When a (11-20) film of MgZnSe2 (about 8 Å thick ({110} on the underlying cubic axes), with Te for the outermost Se) is calculated with GLLB-SC, the calculated Eg^dir is 3.856 eV.
We ran GGA-PBE on PtPd5Si3 (Amm2) and found that its volume is 14.5 A^3/atom.
We ran GGA-PBE on GeSi7 (Amm2) and found that its a-axis lattice constant is 3.897 Å, its b lattice parameter is 7.791 Å and its lattice parameter c is 11.01 Å.
When a two-dimensional crystal of Bi2SbAsSeTe5 (Pm) (1 layer) is calculated with r2SCAN+rVV10, the ionisation energy is 5.19 eV.
When the (010) surface of BaSeO3 (P21/m) (8.5 Å film) is calculated with GGA-PBE (remark: doubtful: it includes the strain energy of another functional's geometry), the surface energy σ is 0.46 J/m^2.
When the (110) surface of zinc-blende GaP (11.5 Å film) is calculated with GGA-PBEsol, the ionisation energy is 5.30 eV. In experiments on it, the ionisation energy is 6.01 eV ((110) face).
When a sheet of Sn3S4Se2 (C2/m) (2 layers) is calculated with PBE+D3(BJ), the calculated Eg^dir is 0.887 eV.
When chlorine on the tellurium site (ClTe) in rock-salt LaTe (Fm-3m) (1 in 16) is calculated with GGA-PBEsol, the substitution energy E_sub is 0.20 eV.
We ran GGA-PBEsol on a neutral vacant boron site (VB) in MnB2 (P6/mmm) (24-atom cell) and found that its average outward relaxation of the first-neighbor shell around the defect is -0.054 Å and its displacement d_max of the most displaced host atom is 0.054 Å.
We ran PET-OMat-S (machine-learned potential) on iron on the cobalt site (FeCo) in CoPtSi2 (Pmc21) (1 in 8) and found that its substitution energy E_sub is 0.28 eV.
When Ta2NbC3 (P-3m1) is calculated with GGA-PBEsol, the formation energy is -0.67 eV/atom.
We ran GGA-PBEsol on a neutral vacant hydrogen site (VH) (site 2 of 2) in H2CdGeO4 (Pm) (32-atom cell) and found that its average outward relaxation of the first-neighbor shell around the defect is 0.109 Å and its displacement d_max of the most displaced host atom is 0.196 Å.
When a film with its surfaces parallel to the (100) planes of TiNbO4 (about 10 Å thick ({110} on the underlying tetragonal axes), with S for the outermost O) is calculated with GGA-PBEsol, the magnetization M is 0.07 μ_B/atom.
When a neutral vacant bismuth site (VBi) in TlBiSeTe (R3m) (28-atom cell, from the pure elements) is calculated with GGA-PBEsol, the E_form is 2.64 eV.
We ran LDA on phosphorus on the silicon site (PSi) (next to 1 C) in CSi3 (R3m) (1 in 21) (remark: doubtful: it includes the strain energy of another functional's geometry) and found that its substitution energy E_sub is -0.20 eV.
We ran PET-OMAD-S (machine-learned potential) on a neutral sulfur antisite on the selenium site (SSe) in Cd2SSe (P3m1) (36-atom cell, from the pure elements) and found that its E_form is -0.16 eV.
We ran PET-OMAD-S+D3(BJ) (machine-learned potential) on SiGe3S4Se4 (P1) and found that its formation energy is -0.38 eV/atom.
We ran optB86b-vdW on a sheet of Sb2Te3 (Pnma) (1 layer) and found that its calculated electronic band gap is 0.78 eV. Experimentally, bulk Sb2Te3 (rhombohedral tetradymite-type, R-3m) has a band gap of 0.26 eV (4.2 K, tunnelling spectroscopy).
When HfWC (P3m1) is calculated with GGA-PBEsol, the a-axis lattice constant is 3.093 Å and the lattice parameter c is 4.988 Å.
We ran HSE06@PBE on the (11-20) surface of SnGeSeTe (R3m) (4.2 Å film) and found that its calculated Eg^dir is 1.611 eV.
We ran GGA-PBEsol on a neutral Li vacancy (site 1 of 2) in Li3Co2VO6 (C2/m) (24-atom cell) and found that its average outward relaxation of the first-neighbor shell around the defect is 0.063 Å and its displacement d_max of the most displaced host atom is 0.131 Å.
When a sheet of SnGeSb4Te8 (C2/m) (2 layers) is calculated with rev-vdW-DF2, the ionisation energy is 4.81 eV.
We ran LAK on As substituting for Ge (site 2 of 6) in SnSiGe2 (Pm) (16.7% As) and found that its DOS within ~0.4 eV of EF is 0.180 states/eV per atom.
When Nb4As3N (C2) is calculated with r²SCAN, the formation energy is -0.62 eV/atom.
We ran GGA-PBEsol on Sr2NbPbO6 (P4/mmm) and found that its DOS within ~0.4 eV of EF is 0.099 states/eV per atom.
When YCl (R-3m) is calculated with GGA-PBE, the calculated electronic band gap is 0.00 eV.
We ran GGA-PBEsol on AuGaO3 (Cc) and found that its formation energy is -0.88 eV/atom.
We ran HSE06 on a sheet of Al3InGa2TeSe5 (remark: doubtful: it includes the strain energy of another functional's geometry) and found that its mixing enthalpy ΔH_mix with respect to In4Ga2TeSe5 and Al4Ga2TeSe5 in the same 2D structure is -2.076 meV atom⁻¹.
When the (11-20) surface of ZnSiN2 (P3m1) (7.7 Å film) is calculated with GGA-PBE, the ionisation energy is 5.21 eV.
When the (010) surface of SnGeSb2Se2Te3 (Cm) (8.9 Å film) is calculated with GGA-PBEsol, the surface energy σ is 0.27 J/m^2.
When the (010) surface of Ag2CuSb (Pmn21) (10.3 Å film) is calculated with PBE+D4 (remark: doubtful: it includes the strain energy of another functional's geometry), the surface energy σ is 0.81 J/m^2.
We ran GGA-PBEsol on the (010) surface of Ti2SiGe (Cmmm) (4.3 Å film) and found that its work function φ is 3.71 eV.